DFT results

formula & space group & system & functional & remark & result & observed \\
\hline
Sc2Hf3N4 & C2/m & (201) surface & r²SCAN & - & surface energy 1.95 J/m² & - \\
BaSi$_{6}$N$_{8}$ & Imm2 & - & r2SCAN+rVV10 & - & net magnetic moment 0.00 μB per atom & - \\
Sr$_{4}$Pd$_{5}$As$_{3}$ & P-6m2 & - & Meep, on r2SCAN & - & wire-grid extinction ratio at 248 nm 19.9 dB; wire-grid transmittance at 248 nm 43 % & - \\
chalcopyrite MgSiAs2 & I-42d & - & an independent-particle absorption spectrum (r2SCAN, shifted to HSE06's gap) & - & computed height of the onset of absorption above the band gap 0.84 eV; birefringence at 589 nm 0.073; refractive index at 589 nm 3.29 & - \\
LaGeH & Pnma & (112) facet & r²SCAN & - & surface energy 0.94 J/m² & - \\
kyanite-type Al$_{2}$GeO$_{5}$ & P-1 & - & DD-RSH-CAM with spin-orbit coupling & - & computed excess of the least direct gap over the band gap by DD-RSH-CAM 0.03 eV & - \\
TiTc$_{2}$Sb & Fm-3m & - & Ziman's formula (on r2SCAN's electron-phonon coupling, with PBEsol's spin-orbit correction) & - & rise of the phonon-limited resistivity with temperature at 300 K in r2SCAN, with any correction for spin-orbit coupling 0.376 % per K & - \\
Ag$_{2}$Al$_{2}$SeS$_{3}$ & C2 & temperature: 300 & Boltzmann equation in the hybrid HSE06 & - & mean lattice thermal conductivity at 300 K by the Boltzmann equation in HSE06 1.24 W/(m K); lattice thermal conductivity in its worst direction at 300 K by the Boltzmann equation in HSE06 1.12 W/(m K); ratio of the best direction's lattice thermal conductivity to the worst's at 300 K by the Boltzmann equation in HSE06 1.23; mean width of the phonons, as a share of their frequency, at 300 K by the Boltzmann equation in HSE06 4.14 %; share of the lattice thermal conductivity that is tunnelling between modes at 300 K by the Boltzmann equation in HSE06 11.78 % & - \\
pyrochlore-type La$_{2}$Zr$_{2}$O$_{7}$ & - & - & an optimally tuned hybrid (PBE-based) & - & tuned share of exact exchange at short range 24.9 %; spread of the Wannier function that it's tuned on 1.34 Å² & - \\
LaSiBO$_{5}$ stillwellite & P3$_{1}$ & - & HSE06 & - & computed band gap 7.22 eV & - \\
CaRh & Cmcm & - & r²SCAN & - & volume 24.0 Å³ per atom & - \\
D03 Fe$_{3}$Si & - & - & r²SCAN & - & bulk modulus 175 GPa & - \\
ScNbNi2Pb2 & R3m & (10-14) surface, no spin & r²SCAN & may be polar & surface energy 1.69 J/m² & - \\
As$_{3}$Se$_{2}$ & R-3m & (11-26) facet & r2SCAN+rVV10 & perhaps lowered by a distortion & surface energy 0.26 J/m² & - \\
CuCd2GaTe4 & I-42m & (102) surface & r²SCAN & - & surface energy 0.31 J/m² & - \\
Sc$_{2}$Ti$_{2}$O$_{7}$ & C2/m & (20-1) facet & r²SCAN & - & surface energy 1.10 J/m² & - \\
HgZnSi$_{2}$As$_{4}$ & I-4 & - & HSE06 & - & computed band gap 1.51 eV & - \\
Gd$_{2}$MoO$_{6}$ & C2/c & - & r2SCAN+U with the gap of HSE06, with independent particles & - & film's extinction coefficient k at 365 nm 0.00; film's refractive index n at 365 nm 2.38 & - \\
Li$_{4}$SrAl & P6/mmm & - & r²SCAN & - & coherence length without defects in r2SCAN 1098 nm; London penetration depth without defects in r2SCAN 57 nm; product of λ and the phonons' mean square energy in r2SCAN 221 meV²; logarithmic mean energy of the phonons that couple in r2SCAN 17.4 meV; depairing current density without defects 2.83 MA/cm² & - \\
Pd5Ge2 & C2/c & - & r²SCAN & - & density 10.46 g/cm³; energy above competing phases 49 meV/atom; cohesive energy 4.47 eV/atom; states at Fermi level 0.30 per eV per atom & - \\
Pd$_{13}$Ge$_{2}$ & P-1 & (11-2) facet & r2SCAN+rVV10 & - & work function 5.11 eV & - \\
Nb$_{2}$V$_{2}$C$_{3}$ & C2/m & (201) facet & r²SCAN & - & work function 3.71 eV & - \\
GaAs & - & - & HSE06 & - & computed least direct gap 1.36 eV & band gap 1.43 eV (sphalerite, at Γ) \\
Sm$_{3}$CuGeS$_{7}$ & P6$_{3}$ & - & r2SCANh & - & formation energy -1.76 eV per atom & - \\
GdFeO3-type TbVO$_{3}$ & - & - & r2SCAN+U with independent particles and r2SCAN+U's gap & - & spread of the onset of absorption between polarisations 0.08 eV; electronic permittivity by independent particles 5.47; absorption coefficient at 589 nm 0.21 per μm; limiting solar efficiency of a film 30 nm thick 6.05 % & - \\
MnN & F-43m & (111) facet & r²SCAN & - & surface energy 1.23 J/m² & - \\
Y$_{3}$InO$_{6}$ & Ia-3 & - & HSE06 & - & computed band gap 4.04 eV & Y1.5In0.5O3 (alloy, Ia-3): band gap 4.7 eV (film, UV-vis transmission) \\
HgSnAs$_{2}$ & I-42d & - & r2SCAN with spin-orbit coupling & - & inversion energy by r2SCAN (negative if inverted) -1.01 eV & - \\
ScIr$_{2}$B$_{2}$ & I4/mmm & - & r²SCAN & - & volume 12.3 Å³ per atom & - \\
InGaP$_{2}$S$_{8}$ & P222 & (012) facet & r2SCAN+rVV10 & perhaps lowered by a distortion & surface energy 0.25 J/m² & - \\
1T-NbSe$_{2}$ & P-3m1 & - & r2SCAN+rVV10 & - & volume 22.0 Å³ per atom & NbSe2 (P-6m2): volume 22.24 Å³/atom (diffraction) \\
BaZn$_{2}$O$_{3}$ & Cmc2$_{1}$ & - & HSE06, on the structure from r2SCAN & - & electronic permittivity in HSE06 3.67 & - \\